First-principles data

Calculations on CsInSe2 (space group I4/mcm) with HSE06 yield a calculated smallest direct gap of 2.585 eV. With GW (G₀W₀@PBE), we obtain for MgBe2N2 (space group P-3m1) (+1% uniaxial strain along [0001]) a calculated smallest direct gap of 6.520 eV. With PBEsol, we obtain for LuBi2O4Br (space group P4/mmm) (on the lattice of LuBi2O4Cl) a calculated smallest direct gap of 1.402 eV. Calculations on MgHgS2 (space group P-4m2) with HSE06@PBE yield a calculated smallest direct gap of 2.126 eV. With GW (G₀W₀@PBE), we obtain for rock-salt CaSe (space group Fm-3m) (+0.75% uniaxial strain along [001]) a calculated smallest direct gap of 4.632 eV. As measured, unstrained CaSe (NaCl structure, Fm-3m) has a smallest direct gap of 4.9 eV (2 K, at X). With HSE06@PBE, we obtain for zinc-blende CdS (space group F-43m) (+1.2% uniaxial strain along [111]) a calculated smallest direct gap of 1.991 eV. In experiments on unstrained CdS (zincblende, F-43m), the band gap is 2.4 eV (300 K, direct). Calculations on antiperovskite K3OI with GW (G₀W₀@PBEsol) yield a calculated smallest direct gap of 2.318 eV. Calculations on zinc-blende GaAs (space group F-43m) with PBEsol yield a calculated smallest direct gap of 0.378 eV. As measured, it has a band gap of 1.42 eV (cubic, direct). Calculations on InAlN2 (space group Pmc21) (on the lattice of GaAlN2) with PBE yield a calculated smallest direct gap of 2.386 eV. When Al0.5In0.5N (alloy, wurtzite, P63mc) is measured, the optical gap is 2.56 eV (film, sputtered on sapphire, degenerate n-type 10^20-10^21 cm-3, Burstein-Moss shifted). Calculations on rorisite (CaFCl) (space group P4/nmm) (at 6 GPa) with PBEsol yield a calculated smallest direct gap of 5.355 eV. With PBEsol, we obtain for Li2CN2 (space group I4/mmm) (+1% uniaxial strain along [001]) a calculated smallest direct gap of 3.664 eV. With HSE06, we obtain for Ga2Al2P3As (space group P3m1) (on the lattice of In2Al2P3As) a calculated smallest direct gap of 1.829 eV. Calculations on CsK2Sb (space group Fm-3m) with GW (G₀W₀@LDA) yield a calculated smallest direct gap of 1.508 eV. In the lab, it shows a band gap of 1.0 eV (cubic, AlCu2Mn type, p-type). With GW (G₀W₀@PBE), we obtain for BN (space group F-43m) (-1% biaxial strain in the (001) plane) a calculated smallest direct gap of 11.06 eV. Experiment gives BN (hexagonal (h-BN), P63/mmc) a smallest direct gap of 6.45 eV (film, doped, 300 K, photocurrent excitation spectroscopy). Calculations on zinc-blende CdTe (space group F-43m) (+1% biaxial strain in the (001) plane) with B3PW91 yield a calculated smallest direct gap of 1.786 eV. When unstrained CdTe (F-43m) is measured, the band gap is 1.45 eV (bulk). Calculations on cubic Cs2AgBiCl6 (at 4 GPa) with LDA yield a calculated smallest direct gap of 2.585 eV. Calculations on SnGeSi4 (space group I-4m2) (+4.5% biaxial strain in the (001) plane) with HSE06 yield a calculated smallest direct gap of 0.260 eV. Calculations on KLiSe (space group P4/nmm) (+1.5% biaxial strain in the (110) plane, other dimensions held) with PBEsol yield a calculated smallest direct gap of 2.479 eV. Calculations on BAs (space group F-43m) (on the lattice of BP) with GW (G₀W₀@PBE) yield a calculated smallest direct gap of 4.378 eV. In the lab, unstrained BAs (zinc blende, F-43m) shows a smallest direct gap of 4.12 eV (300 K, spectroscopic ellipsometry). Calculations on Nowotny–Juza LiZnN (+1.5% biaxial strain in the (111) plane) with LDA yield a calculated smallest direct gap of 0.826 eV. Experiment gives unstrained LiZnN (F-43m) a band gap of 1.91 eV (at an unstated temperature). Calculations on ScInN2 (space group P-4m2) (+1% biaxial strain in the (001) plane) with GW (G₀W₀@PBE) yield a calculated smallest direct gap of 2.748 eV. Calculations on cubic perovskite CsCaCl3 (space group Pm-3m) with r2SCAN yield a calculated smallest direct gap of 6.384 eV. Calculations on rhombohedral GeSe (space group R3m) with GW (G₀W₀@PBE) (remark: doubtful: the step to a band edge, which was taken from another method's bands, may not hold here) yield a calculated smallest direct gap of 0.270 eV. Experimentally, GeSe (Pnma) has a smallest direct gap of 1.15 eV (single crystal, room-temperature absorption). With HSE06@PBE, we obtain for wurtzite AgBr a calculated smallest direct gap of 2.322 eV. Measurements on AgBr (phase not stated) find a smallest direct gap of 4.44 eV (4.2 K, exciton peak plus binding energy, optical absorption). Calculations on K2AgBiCl6 (space group Fm-3m) with HSE06@PBE yield a calculated smallest direct gap of 3.906 eV. Calculations on HfPtSi (space group F-43m) (+1.5% biaxial strain in the (111) plane) with PBE0@PBE yield a calculated smallest direct gap of 3.279 eV. Calculations on AgRhO2 (space group R-3m) (on the lattice of NaRhO2) with mBJ yield a calculated smallest direct gap of 2.057 eV. With rev-vdW-DF2, we obtain for B1 CaTe (at 1.5 GPa) a calculated smallest direct gap of 2.514 eV. With GW (G₀W₀@PBE), we obtain for hexagonal ZnSe a calculated smallest direct gap of 2.448 eV. Measurements on it find a band gap of 2.83 eV (wurtzite). Calculations on AlBNP (space group P3m1) (+2.4% biaxial strain in the (0001) plane, other dimensions held) with HSE06@PBE yield a calculated smallest direct gap of 2.001 eV. With PBEsol, we obtain for OsAsS (space group P21/c) (on the lattice of FeAsS) a calculated smallest direct gap of 1.649 eV. Calculations on cubic GaP (at 1 GPa) with GW (G₀W₀@PBE) yield a calculated smallest direct gap of 2.773 eV. Experimentally, GaP (zincblende, F-43m) at ambient pressure has a smallest direct gap of 2.78 eV (300 K, at zone centre).